First-principles data

Calculations on a two-dimensional crystal of HfSSe (space group C2/m) (1 layer) with DFT-r2SCAN yield an IP of 6.04 eV. Calculations on ordered Na0.25Li0.75H (space group Pm-3m) with r2SCAN+D3(BJ)-ATM yield a mean electronic dielectric constant ε∞ of 3.467. Calculations on the (111) surface of L12 Ni3Fe (space group Pm-3m) (10.2 Å film) with DFT-PBE yield a γ_surf of 2.00 J m⁻². With DFT (LDA), we obtain for a BiCuSeO(100) slab (space group P4/nmm) (5.8 Å film) an E_vac − EF of 4.18 eV. Calculations on Zn_{Ag} in rock-salt AgCl (1 in 16) with SevenNet-0 (machine-learned potential) yield an energy of substitution of -1.01 eV. With MACE-MPA-0+D3(BJ) (machine-learned potential), we obtain for neutral P_{S} (site 2 of 3) in ordered Cd0.5Zn0.5PS3 (space group C2) (30-atom cell, from the pure elements) a defect formation energy of 1.75 eV. Calculations on a fcc Rh(311) slab (4.6 Å film) with BLYP yield a γ_surf of 1.86 J m⁻². With DFT-r2SCAN, we obtain for Au5CuSn6 (space group R-3) a mean atomic volume of 22.3 Å3/atom. Calculations on a Ru(111) slab (space group Fm-3m) (15.2 Å film) with CHGNet 0.3.0 (machine-learned potential) yield a γ_surf of 1.63 J m⁻². Calculations on hexagonal diamond Si (space group P63/mmc) with DFT-PBEsol yield a mean atomic volume of 20.0 Å3/atom. In experiments on Si (Fd-3m), the volume is 20.02 Å³/atom (298 K, diffraction). Calculations on the (110) surface of Cu2InAl3 (space group Fmm2) (6.5 Å film) with DFT-PBE (remark: doubtful: it includes the strain energy of another functional's geometry) yield a γ_surf of 0.96 J m⁻². With DFT-r2SCAN, we obtain for S_{Se} (next to 2 Sc and 2 Zr) in Sc2ZrAs2Se2 (space group Pmmm) (1 in 8) an electronic DOS in a window of about ±0.4 eV centered on the Fermi energy of 0.325 states/eV per atom. Calculations on the (001) surface of OsSe2 (space group Pa-3) (5.9 Å film) with DFT-PBEsol yield a calculated min. direct gap of 0.227 eV. Calculations on anti-CdI2-type Ta2C with DFT-PBEsol yield a unit cell dimension a of 3.095 angstrom, a lattice parameter c of 4.921 angstrom, a ρ of 15.21 g/cc, a mean NN distance of 2.178 angstrom and a shortest interatomic contact of 2.178 angstrom. In the lab, it shows a = 3.091 Å (α, hexagonal) and a density of 15 g/cm³. Calculations on a two-dimensional crystal of WSSe (space group P-3m1) (4 layers) with DFT-PBE yield an EA of 3.55 eV. Calculations on a neutral In vacancy (site 1 of 3) in In3GaO6 (space group R3) (40-atom cell) with DFT-PBEsol yield an average outward movement of the atoms coordinating the defect site of 0.153 angstrom and a largest host-atom relaxation distance of 0.277 angstrom. Calculations on a two-dimensional crystal of WReS4 with HSEsol (remark: doubtful: this k-mesh is coarse for a metal) yield an E_vac − EF of 4.43 eV. Calculations on the (100) surface of SrZrO3 (space group Pnma) (11.6 Å film) with optB88-vdW yield an EA of 2.29 eV. Calculations on the (11-20) surface of CdZnSe2 (space group P3m1) (4.1 Å film) with DFT-PBEsol yield a γ_surf of 0.27 J m⁻². With DFT (LDA), we obtain for ordered Si2.5Ge0.5C2 (space group Imm2) (remark: doubtful: it includes the strain energy of another functional's geometry) a formation energy per atom of -0.01 eV atom⁻¹. Calculations on ordered Ge0.25Sn0.75O2 (space group P2/m) with PBE+D3 yield a mean atomic volume of 11.9 Å3/atom. With DFT (LDA), we obtain for a Cs4RhCuC4(11-20) slab (space group P-3m1) (8.4 Å film) a calculated min. direct gap of 0.859 eV. Calculations on ordered Ga0.25Al0.75N (space group P3m1) with optB88-vdW yield a calculated largest energy gap near the Fermi level of 3.586 eV and a calculated HOMO-LUMO gap of 3.586 eV. Experiment gives Ga0.25Al0.75N (alloy, P63mc) a band gap of 5.2 eV (film, doped, 295 K, photoluminescence). Calculations on neutral V_{Zr} (site 1 of 2) in ordered Hf0.25Zr0.75O2 (space group P-42m) (24-atom cell) with AM05 yield a net magnetic moment of the simulation cell (spin only) of 4 μB and a largest on-site spin moment of 0.554 μB. With SCAN, we obtain for rock-salt SrTe (space group Fm-3m) a calculated energy gap of 2.13 eV. Experiment gives it a smallest direct gap of 3.6 eV (optical spectroscopy). Calculations on a two-dimensional crystal of CdI2-type FeI2 (2 layers) with DFT (LDA) (remark: not the ground state) yield an E_vac − EF of 5.03 eV. With PET-OMat-S+D3(BJ) (machine-learned potential), we obtain for 2H-SnS2 (space group P-3m1) a mean atomic volume of 22.6 Å3/atom. With DFT-PBEsol, we obtain for an ordered Cs0.5K0.5F(110) slab (space group P4/mmm) (5.7 Å film) an IP of 5.23 eV. With DFT-PBEsol, we obtain for ordered In0.6Ga0.2Al0.2Sb (space group R3m) a mean atomic volume of 32.3 Å3/atom. With DFT-PBEsol, we obtain for neutral V_{Cl} in cubic Cs2AgInCl6 (30-atom cell) an average outward movement of the atoms coordinating the defect site of 0.032 angstrom and a largest host-atom relaxation distance of 0.229 angstrom. Calculations on In3Al3Sb2PAs3 (space group P31m) with DFT-PBE (remark: doubtful: it includes the strain energy of another functional's geometry) yield a formation energy per atom of -0.27 eV atom⁻¹. With RPBE, we obtain for Ba substituting for K in KMgP (space group P4/nmm) (1 in 8) a calculated largest energy gap near the Fermi level of 1.827 eV and a calculated HOMO-LUMO gap of 0.000 eV.